crystal	symmetry	case	experiment	method	result
Kr	Im$\bar{3}$m	pressurized to 1 GPa	Kr (solid, Fm-3m) at ambient pressure: density = 3.09 g/cm³ (solid, cryogenic)	HSE06+D3	length of lattice vector a 4.405 Å; crystallographic density D$_x$ 3.255 g/cm³; ⟨d$_{NN}$⟩ 3.815 Å; shortest bond length from Kr to its first coordination sphere 3.815 Å; largest Kr–ligand distance in the first coordination shell 3.815 Å; volume change -23.05 %
C$_4$H$_{10}$Br$_2$CuN$_{10}$	P$\bar{1}$	pressurized to 4 GPa	C4H10Br2CuN10 (P-1): a = 5.222, b = 6.508, c = 9.117 Å (295 K, X-ray powder diffraction, on the paper's own axes)	r2SCAN+D3(BJ)	length of lattice vector a 4.881 Å; lattice parameter b 6.090 Å; unit-cell parameter c 8.772 Å; crystallographic density D$_x$ 2.806 g/cm³; ⟨d$_{NN}$⟩ 1.281 Å; shortest bond length from H to its first coordination sphere 1.020 Å
TiRu5Al4	P4/mmm	at 5 GPa	-	r2SCAN meta-GGA	length of lattice vector a 2.988 Å; unit-cell parameter c 14.83 Å; crystallographic density D$_x$ 8.291 g/cm³; ⟨d$_{NN}$⟩ 2.577 Å; shortest bond length from Ti to its first coordination sphere 2.601 Å; largest Ti–ligand distance in the first coordination shell 2.601 Å
Sc$_3$Pd$_2$Al$_3$Ga	P$\bar{6}$	-	-	r2SCAN meta-GGA	length of lattice vector a 6.731 Å; unit-cell parameter c 4.057 Å; crystallographic density D$_x$ 5.199 g/cm³; ⟨d$_{NN}$⟩ 2.667 Å
C$_{10}$H$_6$Tl$_2$F$_4$N$_4$	C2/m	pressurized to 1 GPa	-	r2SCAN+D3(BJ)	length of lattice vector a 9.970 Å; lattice parameter b 8.957 Å; unit-cell parameter c 6.690 Å; crystallographic density D$_x$ 3.709 g/cm³; ⟨d$_{NN}$⟩ 1.376 Å; shortest bond length from N to its first coordination sphere 1.329 Å
V$_3$Al	P4/mmm	-	-	r2SCAN meta-GGA	length of lattice vector a 3.070 Å; unit-cell parameter c 5.844 Å; crystallographic density D$_x$ 5.420 g/cm³; ⟨d$_{NN}$⟩ 2.581 Å
SrLaCuS$_3$	Cmcm	+1.6% axial strain in the [010] direction	-	r2SCAN meta-GGA	length of lattice vector a 4.040 Å; lattice parameter b 13.18 Å; unit-cell parameter c 10.81 Å; crystallographic density D$_x$ 4.460 g/cm³; ⟨d$_{NN}$⟩ 2.556 Å; shortest bond length from La to its first coordination sphere 2.870 Å
ScBi$_3$Ru$_2$O$_9$	C2/m	pressurized to 15 GPa	-	r2SCAN meta-GGA	length of lattice vector a 16.45 Å; lattice parameter b 5.648 Å; unit-cell parameter c 3.910 Å; crystallographic density D$_x$ 9.344 g/cm³; ⟨d$_{NN}$⟩ 2.034 Å; shortest bond length from Bi to its first coordination sphere 2.312 Å
Zr$_2$Ti$_4$GeAs$_2$	Amm2	-	-	r2SCAN meta-GGA	length of lattice vector a 3.694 Å; lattice parameter b 12.30 Å; unit-cell parameter c 7.029 Å; crystallographic density D$_x$ 6.201 g/cm³; ⟨d$_{NN}$⟩ 2.650 Å; shortest bond length from Ti to its first coordination sphere 2.508 Å
Hg$_4$ZnSe$_2$Te$_3$	R3m	-	-	r2SCAN meta-GGA	length of lattice vector a 4.470 Å; unit-cell parameter c 55.03 Å; crystallographic density D$_x$ 7.369 g/cm³; ⟨d$_{NN}$⟩ 2.717 Å
NbSi$_2$C$_3$	P3m1	-	-	r2SCAN meta-GGA	length of lattice vector a 3.157 Å; unit-cell parameter c 16.10 Å; crystallographic density D$_x$ 4.423 g/cm³; ⟨d$_{NN}$⟩ 1.938 Å; shortest bond length from C to its first coordination sphere 1.889 Å; largest C–ligand distance in the first coordination shell 2.077 Å
Ga$_5$Al$_2$P$_4$Sb$_3$	R3m	-	-	r2SCAN meta-GGA	length of lattice vector a 4.071 Å; unit-cell parameter c 70.14 Å; crystallographic density D$_x$ 4.414 g/cm³; ⟨d$_{NN}$⟩ 2.435 Å; shortest bond length from Sb to its first coordination sphere 2.569 Å; largest Sb–ligand distance in the first coordination shell 2.656 Å
Mn5In	Cmmm	+2% uniaxial strain along [010]	-	DFT (PBEsol)	length of lattice vector a 3.805 Å; lattice parameter b 10.28 Å; unit-cell parameter c 3.800 Å; crystallographic density D$_x$ 8.701 g/cm³; ⟨d$_{NN}$⟩ 2.415 Å; shortest bond length from Mn to its first coordination sphere 2.276 Å
Rh$_5$PtNi$_4$	P3m1	-1.2% axial strain in the [0001] direction	-	DFT (PBEsol)	length of lattice vector a 2.653 Å; unit-cell parameter c 20.70 Å; crystallographic density D$_x$ 12.43 g/cm³; ⟨d$_{NN}$⟩ 2.510 Å; shortest bond length from Pt to its first coordination sphere 2.653 Å; largest Pt–ligand distance in the first coordination shell 2.757 Å
Pb$_2$SnZnTe$_4$	P4/mmm	pressurized to 8 GPa	-	r2SCAN meta-GGA	length of lattice vector a 4.286 Å; unit-cell parameter c 12.07 Å; crystallographic density D$_x$ 8.306 g/cm³; ⟨d$_{NN}$⟩ 2.940 Å; shortest bond length from Pb to its first coordination sphere 2.968 Å; largest Pb–ligand distance in the first coordination shell 3.065 Å
PdIn$_2$Br$_4$Cl$_2$	I4/mmm	-	-	r2SCAN meta-GGA	length of lattice vector a 7.208 Å; unit-cell parameter c 9.918 Å; crystallographic density D$_x$ 4.684 g/cm³; ⟨d$_{NN}$⟩ 2.669 Å; shortest bond length from Cl to its first coordination sphere 2.327 Å; largest Cl–ligand distance in the first coordination shell 2.327 Å
HfNbS$_4$	P$\bar{3}$m1	-	-	r2SCAN+rVV10	length of lattice vector a 3.510 Å; unit-cell parameter c 23.54 Å; crystallographic density D$_x$ 5.286 g/cm³; ⟨d$_{NN}$⟩ 2.509 Å; shortest bond length from Hf to its first coordination sphere 2.515 Å; largest Hf–ligand distance in the first coordination shell 2.516 Å
Lu$_8$O$_8$H$_7$F	R3m	pressurized to 10 GPa	-	HSE06 hybrid DFT	length of lattice vector a 7.242 Å; unit-cell parameter c 17.66 Å; crystallographic density D$_x$ 9.648 g/cm³; ⟨d$_{NN}$⟩ 2.153 Å; shortest bond length from H to its first coordination sphere 2.155 Å; largest H–ligand distance in the first coordination shell 2.572 Å
Ga$_2$Al$_2$B$_3$As$_7$	R3m	pressurized to 5 GPa	-	r2SCAN meta-GGA	length of lattice vector a 3.677 Å; unit-cell parameter c 64.32 Å; crystallographic density D$_x$ 4.963 g/cm³; ⟨d$_{NN}$⟩ 2.201 Å; shortest bond length from Al to its first coordination sphere 2.329 Å; largest Al–ligand distance in the first coordination shell 2.422 Å
C2N4O4S3	C2/c	at 3 GPa	C2N4O4S3 (C2/c): b = 8.436 Å (single crystal, 293 K, single-crystal X-ray diffraction, on the paper's own axes)	HSE06+D3	length of lattice vector a 13.27 Å; lattice parameter b 8.087 Å; unit-cell parameter c 8.006 Å; crystallographic density D$_x$ 2.309 g/cm³; ⟨d$_{NN}$⟩ 1.368 Å; shortest bond length from O to its first coordination sphere 1.218 Å
stannite-type CuMn$_2$InSe$_4$	I$\bar{4}$2m	-1% axial strain in the [110] direction	unstrained CuMn2InSe4 (I-42m): a = 5.811, c = 11.574 Å (powder X-ray diffraction)	HSE06 hybrid DFT	length of lattice vector a 5.837 Å; unit-cell parameter c 11.85 Å; crystallographic density D$_x$ 4.968 g/cm³; ⟨d$_{NN}$⟩ 2.500 Å; shortest bond length from In to its first coordination sphere 2.598 Å; largest In–ligand distance in the first coordination shell 2.602 Å
C$_4$H$_{10}$N$_2$O$_4$	P2$_1$2$_1$2$_1$	pressurized to 2 GPa	C4H10N2O4 (P212121): a = 5.593, b = 9.827, c = 11.808 Å (diffraction, on the paper's own axes)	r2SCAN+D3(BJ)	length of lattice vector a 5.447 Å; lattice parameter b 9.544 Å; unit-cell parameter c 11.19 Å; crystallographic density D$_x$ 1.714 g/cm³; ⟨d$_{NN}$⟩ 1.091 Å; shortest bond length from C to its first coordination sphere 1.090 Å
beta-Y2Si2O7	C2/m	at 3 GPa	Y2Si2O7 (C2/m): a = 6.873, b = 8.97, c = 4.718 Å (298 K, on the paper's own axes); Y2Si2O7 (β, C2/m) at ambient pressure: density = 4.02 g/cm³ (theoretical (X-ray) density)	HSE06 hybrid DFT	length of lattice vector a 6.837 Å; lattice parameter b 8.915 Å; unit-cell parameter c 4.701 Å; crystallographic density D$_x$ 4.095 g/cm³; ⟨d$_{NN}$⟩ 1.731 Å; mean distance d$_{avg}$ of the 6 nearest atoms from the Y site 2.253 Å
B20 RuSi	-	(111) in-plane biaxial strain of +0.75%	unstrained RuSi (FeSi type (B20), P213): a = 4.73 Å; unstrained RuSi (FeSi type, P213): density = 8.25 g/cm³	HSE06 hybrid DFT	length of lattice vector a 4.700 Å; crystallographic density D$_x$ 8.264 g/cm³; ⟨d$_{NN}$⟩ 2.367 Å; shortest bond length from Si to its first coordination sphere 2.355 Å; largest Si–ligand distance in the first coordination shell 2.937 Å
BaCu$_2$Si	P6$_3$/mmc	-	-	r2SCAN meta-GGA	length of lattice vector a 4.173 Å; unit-cell parameter c 11.27 Å; crystallographic density D$_x$ 5.717 g/cm³; ⟨d$_{NN}$⟩ 2.606 Å
Nb$_3$Co$_2$NiSi$_3$	P3m1	+1% axial strain in the [0001] direction	-	r2SCAN meta-GGA	length of lattice vector a 3.842 Å; unit-cell parameter c 10.65 Å; crystallographic density D$_x$ 6.578 g/cm³; ⟨d$_{NN}$⟩ 2.396 Å; shortest bond length from Co to its first coordination sphere 2.363 Å; largest Co–ligand distance in the first coordination shell 2.959 Å
InGa$_2$Al$_4$P$_7$	Imm2	-	-	r2SCAN meta-GGA	length of lattice vector a 3.904 Å; lattice parameter b 3.907 Å; unit-cell parameter c 38.74 Å; crystallographic density D$_x$ 3.254 g/cm³; ⟨d$_{NN}$⟩ 2.381 Å
IrSbP	P2$_1$/c	-	-	HSE06 hybrid DFT	length of lattice vector a 6.201 Å; lattice parameter b 6.162 Å; unit-cell parameter c 6.230 Å; crystallographic density D$_x$ 10.42 g/cm³; ⟨d$_{NN}$⟩ 2.410 Å; β (conventional cell) 112.6 degrees
Sc$_4$CoRu$_3$C$_8$	I$\bar{4}$2m	pressurized to 1.5 GPa	-	r2SCAN meta-GGA	length of lattice vector a 4.929 Å; unit-cell parameter c 14.68 Å; crystallographic density D$_x$ 5.942 g/cm³; ⟨d$_{NN}$⟩ 1.769 Å; shortest bond length from Ru to its first coordination sphere 2.113 Å; largest Ru–ligand distance in the first coordination shell 2.207 Å
W$_5$MoN$_6$	P3m1	(0001) in-plane biaxial strain of +1%	-	r2SCAN meta-GGA	length of lattice vector a 2.935 Å; unit-cell parameter c 19.04 Å; crystallographic density D$_x$ 12.85 g/cm³; ⟨d$_{NN}$⟩ 1.983 Å; shortest bond length from N to its first coordination sphere 1.967 Å; largest N–ligand distance in the first coordination shell 2.078 Å
Cd$_3$Be$_2$Se$_3$Te$_2$	R3m	pressurized to 4 GPa	-	r2SCAN meta-GGA	length of lattice vector a 3.816 Å; unit-cell parameter c 48.95 Å; crystallographic density D$_x$ 6.838 g/cm³; ⟨d$_{NN}$⟩ 2.699 Å; mean distance d$_{avg}$ of the 6 nearest atoms from the Be site 2.585 Å
Ba$_3$La$_6$CoCu$_2$	P$\bar{3}$1m	67% unlike-species pairs, P$\bar{3}$1m ordering	-	r2SCAN meta-GGA	length of lattice vector a 7.405 Å; unit-cell parameter c 9.856 Å; crystallographic density D$_x$ 5.079 g/cm³; ⟨d$_{NN}$⟩ 3.159 Å